Simulation summary

Crystal, Symmetry, Case, observed, Functional, Remark, Result
Ti2NbCN2, Imm2, -, -, HSE, -, volume 10.0 Å³ per atom
TaWTiC3, R3, -, -, PET-OMAD-S (machine-learned potential), -, elastic constant C44 111.3 GPa; Poisson's ratio (Hill average) 0.278; longitudinal speed of sound in a polycrystal 6.314 km/s; transverse speed of sound in a polycrystal 3.503 km/s; elastic Debye temperature 528.1 K
Ba3SSe2, C2/c, -, -, HSE, doubtful: it includes the strain energy of another functional's geometry, formation energy -2.29 eV per atom
ordered Hg0.6Zn0.4S0.8Te0.2, R3m, -, -, HISS, -, volume 24.7 Å³ per atom
KGaSe2, I-42d, -, -, GGA-PBEsol, -, volume 28.3 Å³ per atom
ZnAlAsS, R3m, (0001) plane strained biaxially by -3.6%, -, SCAN, -, computed band gap 1.70 eV
Hf3InN, Pm-3m, -, -, MS-B86bl, -, volume 17.5 Å³ per atom
KAgSnCl6, P312, -, -, PET-OMat-S (machine-learned potential), -, formation energy -1.28 eV per atom
zincblende beryllium selenide, -, (001) plane strained biaxially by +3%, -, GGA-PBEsol, -, "energy relative to the unstrained cell 12.24 meV/atom; mean in-plane stress, positive in tension 3.771 GPa"
ordered GaP0.2As0.2Sb0.6, R3m, "+1.6% biaxial strain parallel to (10-10), zero out-of-plane strain", -, PET-OMAD-S (machine-learned potential), -, lowest optical phonon at the zone centre (negative if imaginary) 34.40 cm⁻¹
La2PdCuGe2, P-6m2, -, -, GGA-PBEsol, without LO-TO splitting, highest zone-center phonon frequency 233 cm⁻¹
AgNiP, P-6m2, -, -, GAM, doubtful: it relaxed to a cell whose proportions differ from the given one's by over 8%, density of states within about 0.2 eV of the Fermi level 0.680 states/eV per atom; mean Fermi velocity 4.331 10⁵ m/s
Ta2TiSi3C6, P3m1, -, -, r²SCAN+SOC, -, formation energy -0.13 eV per atom
ordered WRuGe0.5Si3.5, P4mm, -, -, GGA-PBEsol, -, bulk modulus 217 GPa
HfTiSi, P4/nmm, +2.4% uniaxial strain parallel to [110], -, r²SCAN, without LO-TO splitting, highest zone-center phonon frequency 362 cm⁻¹
titanium arsenide, P6_3/mmc, "[11-20] axis strained by +4.5%, remaining dimensions unchanged", -, GGA-PBEsol, -, resistivity at 300 K 40.6 μΩ cm
In3Ga, Pm-3m, -, -, WC, doubtful, mean Fermi velocity 11.20 10⁵ m/s
CaTiPt2Al, I-4m2, -, -, GGA-PBEsol, -, volume 18.9 Å³ per atom
Sr2CaO3, P-3m1, "+1% biaxial strain parallel to (0001), zero out-of-plane strain", -, rSCAN, -, "energy relative to the unstrained cell 2.172 meV/atom; mean in-plane stress, positive in tension 2.312 GPa"
Cu2TlAlS4, I-4, -, -, GW (G₀W₀@r²SCAN), -, computed band gap 0.57 eV
Li4Be4AsP3, Imm2, -, -, HSE, -, lowest optical phonon at the zone centre (negative if imaginary) 101.0 cm⁻¹
SrTeF6, C2/m, -, -, GGA-PBEsol, -, formation energy -2.77 eV per atom
Zr3Ta3SiAs2, P-62m, -, -, SevenNet-0 (machine-learned potential), -, bulk modulus 151 GPa
Sc3Se2S, Cmcm, -, -, r²SCAN, -, mean distance from Se to its 6 nearest neighbours 2.740 Å
AuAgIn, F-43m, -, -, LDA+SOC, -, density of states within about 0.2 eV of the Fermi level 0.405 states/eV per atom
Ba3OS2, P-3m1, +0.8% uniaxial strain parallel to [1-100], -, HSE, without LO-TO splitting, highest zone-center phonon frequency 302 cm⁻¹
ordered Hf0.5Zr0.5TaSi, Fmm2, -, -, HSE, -, formation energy -0.75 eV per atom
Cd3HgSn4S4, Cm, -, -, GGA-PBEsol, without LO-TO splitting, highest zone-center phonon frequency 245 cm⁻¹
strontium metatantalate, P4/mmm, -, SrTa2O6 (Pnma): volume = 13.12 Å³/atom (diffraction), r²SCAN, -, volume 13.8 Å³ per atom
La3CuSnSe7, P6_3, -4.5% uniaxial strain parallel to [11-20], -, PET-MAD-S 1.6+D3(BJ) (machine-learned potential), doubtful; without LO-TO splitting, highest zone-center phonon frequency 251 cm⁻¹
VRuSi, P6_3/mmc, -, -, TM, doubtful: it includes the strain energy of another functional's geometry, formation energy -0.59 eV per atom
SrCu2Te2, I4/mmm, -1.2% uniaxial strain parallel to [100], -, rev-vdW-DF2, -, "energy relative to the unstrained cell 1.012 meV/atom; uniaxial stress, positive in tension -1.067 GPa"